## CuBa (space group R-3m, no. 166), (11-20) slab, t_film = 6.6 Å
r2SCAN+SOC results
density of states within about 0.2 eV of the Fermi level: 0.716 states/eV per atom

## SnIn5Au3 (space group Imm2, no. 44)
PBEsol results
density of states within about 0.2 eV of the Fermi level: 0.334 states/eV per atom
shear modulus (Hill average): 20.79 GPa
Young's modulus (Hill average): 56.85 GPa
Poisson's ratio (Hill average): 0.367
longitudinal speed of sound in a polycrystal: 3.141 km/s
transverse speed of sound in a polycrystal: 1.439 km/s

## ordered Ta0.5Nb0.5C (space group I41/amd, no. 141), (001) slab, t_film = 8.9 Å
r2SCAN+SOC results
density of states within about 0.2 eV of the Fermi level: 0.332 states/eV per atom

## VTi2Zr2N5 (space group I4mm, no. 107), (110) slab, t_film = 6.5 Å
HSE06 results
density of states within about 0.2 eV of the Fermi level: 0.273 states/eV per atom

## fcc Ni
LDA results
density of states within about 0.2 eV of the Fermi level: 1.702 states/eV per atom
mean Fermi velocity: 2.779 10⁵ m/s
spin polarisation near the Fermi level: -79.38 %
largest spin moment on one atom: 0.620 μB
experimental value: ordered moment 0.62 μB (for Ni, neutron scattering)

## MoTiSeTe3 (space group C2/m, no. 12), free-standing 2D crystal, 2 ML
r2SCAN+rVV10 results
density of states within about 0.2 eV of the Fermi level: 0.621 states/eV per atom

## AlCu3Co (space group I4mm, no. 107), (110) slab, t_film = 3.8 Å
LDA results
density of states within about 0.2 eV of the Fermi level: 0.594 states/eV per atom
spin polarisation near the Fermi level: -31.56 %
largest spin moment on one atom: 1.754 μB

## SrCa2Ga2 (space group P4/mbm), (100) surface, 12.3 Å film
PBEsol results
remark: doubtful
density of states within about 0.2 eV of the Fermi level: 0.873 states/eV per atom

## WTaSi4 (space group P4/mmm, no. 123), (110) slab, t_film = 9.1 Å
MS0 results
density of states within about 0.2 eV of the Fermi level: 0.589 states/eV per atom

## GaZn3La4 (space group R-3m, no. 166)
PBEsol results
density of states within about 0.2 eV of the Fermi level: 1.010 states/eV per atom
shear modulus (Hill average): 27.30 GPa
Young's modulus (Hill average): 70.06 GPa
elastic constant C11: 98.60 GPa
elastic constant C12: 35.39 GPa
elastic constant C13: 27.72 GPa

## LaYAgAl (space group P4mm), (110) surface, 5.0 Å film
v2-sregTM results
density of states within about 0.2 eV of the Fermi level: 1.260 states/eV per atom

## Ga4Mn3 (space group R-3m, no. 166)
PBEsol results
density of states within about 0.2 eV of the Fermi level: 0.530 states/eV per atom
spin polarisation near the Fermi level: -45.31 %
largest spin moment on one atom: 2.509 μB

## Sn4Ag3 (space group C2/m, no. 12), (001) slab, t_film = 5.5 Å
HSE06 results
density of states within about 0.2 eV of the Fermi level: 0.448 states/eV per atom

## RuW4V5 (space group P4/mmm, no. 123), (110) slab, t_film = 8.6 Å
PBEsol results
density of states within about 0.2 eV of the Fermi level: 0.849 states/eV per atom

## La4CaTe5 (space group I4/mmm, no. 139), (001) slab, t_film = 16.0 Å
r²SCAN results
density of states within about 0.2 eV of the Fermi level: 0.464 states/eV per atom

## Cu2Ir (space group P-3m1, no. 164), (0001) slab, t_film = 18.8 Å
PBEsol results
density of states within about 0.2 eV of the Fermi level: 0.708 states/eV per atom

## AlCrTi4N2 (space group P-6m2, no. 187), (11-20) slab, t_film = 7.3 Å
r²SCAN results
remark: doubtful
density of states within about 0.2 eV of the Fermi level: 0.693 states/eV per atom
spin polarisation near the Fermi level: -6.24 %
largest spin moment on one atom: 3.331 μB

## SnInAu2, (100) surface slab, approximately 8 Å in thickness, {11-20}-oriented with respect to the parent hexagonal axes
BEEF-vdW results
remark: doubtful
density of states within about 0.2 eV of the Fermi level: 0.464 states/eV per atom

## Pd2Au3Sn2 (space group C2/m), (010) surface, 8.7 Å film
vdW-DF3-opt2 results
remark: doubtful
density of states within about 0.2 eV of the Fermi level: 0.385 states/eV per atom

## V2CrMn (space group Fm-3m), (110) surface, 4.0 Å film
vdW-DF2 results
density of states within about 0.2 eV of the Fermi level: 1.450 states/eV per atom

## Ba2ZnIn (space group Fm-3m), (110) surface, 5.8 Å film
r²SCAN results
density of states within about 0.2 eV of the Fermi level: 1.073 states/eV per atom

## CaPd2Sn (space group P63/mmc), (10-10) surface, 11.8 Å film
vdW-DF-C09 results
density of states within about 0.2 eV of the Fermi level: 0.549 states/eV per atom

## Ni5Rh4, (100) surface slab, approximately 8 Å thick, {110} in cubic notation, with iron replacing the outermost nickel
r²SCAN results
density of states within about 0.2 eV of the Fermi level: 0.942 states/eV per atom
spin polarisation near the Fermi level: -54.17 %
largest spin moment on one atom: 3.374 μB

## CoRuHfSc (space group P4mm, no. 99), (110) slab, t_film = 6.7 Å
r²SCAN results
density of states within about 0.2 eV of the Fermi level: 0.785 states/eV per atom
spin polarisation near the Fermi level: -17.84 %
largest spin moment on one atom: 1.446 μB

## Nb2Pt (space group I4/mcm), (101) surface, 6.0 Å film
r²SCAN results
density of states within about 0.2 eV of the Fermi level: 1.074 states/eV per atom

## L12 PuPd3 (space group Pm-3m), (111) surface, 9.3 Å film
vdW-DF-cx results
density of states within about 0.2 eV of the Fermi level: 5.939 states/eV per atom

## NiCaSi2 (space group Cmcm, no. 63), (001) slab, t_film = 5.8 Å
LDA results
remark: doubtful
density of states within about 0.2 eV of the Fermi level: 0.692 states/eV per atom

## GaAu (space group P63/mmc, no. 194), (11-20) slab, t_film = 9.6 Å
r²SCAN results
density of states within about 0.2 eV of the Fermi level: 0.399 states/eV per atom

## Zr4C2SbS (space group P-6m2), (11-20) surface, 5.1 Å film
PBEsol results
density of states within about 0.2 eV of the Fermi level: 0.497 states/eV per atom

## Sn4Pd2La3 (space group C2/m, no. 12), (010) slab, t_film = 9.4 Å
r2SCAN+SOC results
density of states within about 0.2 eV of the Fermi level: 0.574 states/eV per atom

## ReOF2 (space group C2/m)
v2-sregTM results
density of states within about 0.2 eV of the Fermi level: 0.203 states/eV per atom

## Ga3Mn (space group P42/mnm, no. 136), (100) slab, t_film = 9.2 Å
PBEsol results
remark: doubtful
density of states within about 0.2 eV of the Fermi level: 0.488 states/eV per atom
spin polarisation near the Fermi level: -9.91 %
largest spin moment on one atom: 2.703 μB